Calculated properties

BaSi2O5 (Pmn21); r2SCAN+rVV10; density: 3.81 g/cm³; cohesive energy: 6.48 eV/atom; vs experiment: BaSi2O5 (sanbornite (β), Pnma): density = 3.774 g/cm³ (X-ray density)
Be- and O-doped BP (N_Be = 10^19.05 cm⁻³, N_O = 10^16 cm⁻³, T_growth = 1100 °C, anion share = 1); VASP (PBEsol with hybrid band edges) (remark: in holes, at the solubility limit; an upper limit); log10 of the doping limit per cm³: 0.0000
RuAsSe (P21/c); r2SCAN+rVV10; energy of formation: -0.56 eV/atom
4H-SiC, doped with 10^17.7 cm⁻³ Al, grown at 1400 °C with anion share 1; HSE06 defect energies in mass action; log10 of the holes per cm³: 16.84; supersaturation: -0.876 eV
kagome metal CsTi3Bi5; DFT (PBE); net moment: 0.00 μB/atom
BaP3 (C2/m); r2SCAN+rVV10; energy above competing phases: -41 meV/atom
potassium zinc oxide (K2ZnO2) (Ibam); DD-r2SCANH with spin-orbit coupling; excess of the least direct gap over the band gap by DD-r2SCANH: 0.00 eV
MoS2: monolayer MoS2 with 1 Cl, 1 N and 1 H added, and 1 S removed, structure 7c8c3c; our DFT code (PBEsol); energy from the start: -1.75 eV
PbSnS3 (Pnma); r2SCAN+rVV10; theoretical band gap: 1.20 eV; vs experiment: band gap = 1.05 eV (orthorhombic)
Al3InAsP3 (0.7 µm, 1e15 cm⁻³ doping); VASP (mBJ); breakdown voltage: 50.0 V; electrons' ionisation threshold: 3.60 eV; electrons' drift velocity at breakdown: 0.597 10⁷ cm/s
thallium mercury chloride (Tl2Hg3Cl12) (P2/m); HSE06+D3; volume: 28.1 Å³/atom
ScWC2 (R-3m), (10-14) surface; RPBE; barrier to splitting gaseous H2 in RPBE: 0.77 eV; transition-state energy for splitting H2 in RPBE: 0.77 eV; energy of H2's fragments side by side in RPBE: -0.26 eV
lithium iron tin oxide (LiFeSnO4) (Imma), neutral Vac(O) center; r2SCAN+U; change of the net moment by a vacancy: 2 μB
erbium nickel silicide (ErNiSi3) (Cmmm); r2SCAN meta-GGA; energy of formation: -0.71 eV/atom
ZrN/HfO2 (2.3 nm)/SiO2 (0.7 nm) stack with 1 Ti and 2 Zr in the cap plane, 3 vacancies in the oxygen plane, 4 vacancies in the contact plane and 3 O in the second plane; our DFT code (LDA); threshold voltage: 0.00963 V; log10 of the gate leakage: -4.76 A/cm²; effective work function: 4.22 eV; work of separation: 6.28 J/m²
CaLu2O4 (Pnma); HSE06 hybrid DFT; theoretical least direct gap: 5.32 eV
potassium lanthanum sulfide (KLaS2) (R-3m); r2SCAN meta-GGA; net moment: 0.00 μB/atom
Na3RhF6 (P21/c), (001) surface; r2SCAN+rVV10; surface energy: 0.66 J/m2
LuSeI (Pmmn); vdW-DF3-opt2; volume: 32.9 Å³/atom
BaBeSe2 (C2/c); r2SCAN+rVV10; density: 5.01 g/cm³; energy above competing phases: 63 meV/atom; cohesive energy: 4.49 eV/atom
tetragonal AgGaS2; HSE06+D3; volume: 20.9 Å³/atom; vs experiment: volume = 21.30 Å³/atom (diffraction)
Na–O in Al20Ga16N36; VASP (PBE+U); level above the valence edge: 1.393 eV; barrier to hole capture: 0.425 eV; DLTS peak temperature: 669 K
BaCu intermetallic (Pnma), (001) surface plane; r2SCAN meta-GGA (remark: perhaps lowered by a distortion); surface energy: 0.50 J/m2
Pt4BiAs4P2 (Cc); r2SCAN meta-GGA; density: 10.92 g/cm³; cohesive energy: 4.47 eV/atom; states at Fermi level: 0.233 per eV per atom
Zr2Rh2Pb intermetallic (P4/mbm); DFT (PBEsol); energy of formation: -0.65 eV/atom
Hf5Pt15Au4 intermetallic (P-62m); a learned potential, on a structure that the potential relaxed and DFT didn't; volume by a learned potential, on a structure that it relaxed and DFT didn't: 15.99 Å³ per atom; formation energy by a learned potential, on a structure that it relaxed and DFT didn't: -0.831 eV per atom; energy above rivals by a learned potential, on a structure that it relaxed and DFT didn't: 85 meV per atom
KScCu2Sn2 intermetallic (R-3m); r2SCAN meta-GGA; energy of formation: -0.31 eV/atom
Pb2BiF7 (I4); r2SCAN meta-GGA; net moment: 0.00 μB/atom
thorium iridium phosphide (ThIrP) (I41md); r2SCAN meta-GGA; energy of formation: -1.40 eV/atom
Ti/BeTe(3 ML)/Si(110); our DFT code (PBE); electron barrier: 0.874 eV; work of separation: 0.694 J/m²
AlSbO4 (I41md); r2SCAN meta-GGA; density: 5.76 g/cm³; energy above competing phases: -110 meV/atom; cohesive energy: 5.23 eV/atom
lithium aluminum selenide (Li3AlSe3) (P1); HSE06 hybrid DFT; theoretical least direct gap: 3.60 eV